Simulation summary

hexagonal LiO | DFT-PBEsol | conduction-band effective mass 0.90 m_e
AlB2-type TiB2, +2.4% uniaxial strain parallel to [1-100] | DFT (r2SCAN) (remark: without LO-TO splitting) | highest-frequency Γ mode without LO–TO splitting 870 cm⁻¹
nickel bismuth selenide (NiBiSe) (P213), fixed PtBiSe cell | AM05 | calculated band gap 0.00 eV
zirconium oxide (ZrO2) (P42/nmc), +2% uniaxial strain parallel to [110] | mBJ | calculated band gap 4.88 eV; vs experimental value: unstrained ZrO2 (tetragonal, P42/nmc): band gap 5.8 eV
perovskite KMgF3, biaxially strained by +0.8% in the (001) plane | GW (G₀W₀@PBE) | calculated band gap 11.31 eV
intermetallic TiNbRu2 (P4/mmm) | SevenNet-l3i5 (machine-learned potential) (remark: without LO-TO splitting) | highest-frequency Γ mode without LO–TO splitting 240 cm⁻¹
shandite-type Ni3Sn2S2 (R-3m), +1.2% uniaxial strain along [0001] | DFT-PBEsol | cell parameter a 5.402 Å | length of lattice vector c 13.19 Å | density 7.140 g/cc | mean distance to the closest neighbouring atom 2.319 Å | smallest first-neighbour distance of tin 2.695 Å | largest Sn–ligand distance in the first coordination shell 2.889 Å; vs experimental value: unstrained Ni3Sn2S2 (R-3m): a = 5.464, c = 13.196 Å (diffraction); unstrained Ni3Sn2S2 (rhombohedral, R-3m): density 6.97 g/cm³ (calculated from X-ray cell)
half-Heusler LiZnN, P = 15 GPa | DFT (r2SCAN) | volume 8.8 Å³/atom; vs experimental value: LiZnN (F-43m) at ambient pressure: volume 9.67 Å³/atom (diffraction)
cristobalite-type BAsO4, P = 6 GPa | DFT-PBEsol | single-crystal elastic constant C33 134.2 GPa | single-crystal elastic constant C44 62.68 GPa | ν_VRH 0.257 | longitudinal wave velocity of the polycrystalline aggregate 5.752 km/s | isotropic aggregate VS 3.289 km/s | Debye characteristic temperature from elastic data 496.9 K
A15 Nb3Ir | DFT-PBE | volume 17.1 Å³/atom; vs experimental value: volume 16.92 Å³/atom (diffraction)
BaCuSF (P4/nmm) | HSE06+D3(BJ) | calculated minimum vertical band gap 2.743 eV; vs experimental value: band gap 3.2 eV (optical measurement)
hcp Y (P63/mmc) | DFT-PBEsol | single-crystal elastic constant C13 24.14 GPa | single-crystal elastic constant C33 83.79 GPa | single-crystal elastic constant C44 26.02 GPa | ν_VRH 0.239 | longitudinal wave velocity of the polycrystalline aggregate 4.064 km/s | isotropic aggregate VS 2.381 km/s; vs experimental value: C13 21 GPa (hcp, single crystal, 350 K), C33 79.8 GPa (hexagonal, single crystal, 75 K), C44 24.3 GPa (hexagonal, single crystal, 298 K), Poisson's ratio 0.265 (derived from other measured elastic data), longitudinal speed of sound 4280 m/s, or 4.28 km/s (α), transverse speed of sound 2.52 km/s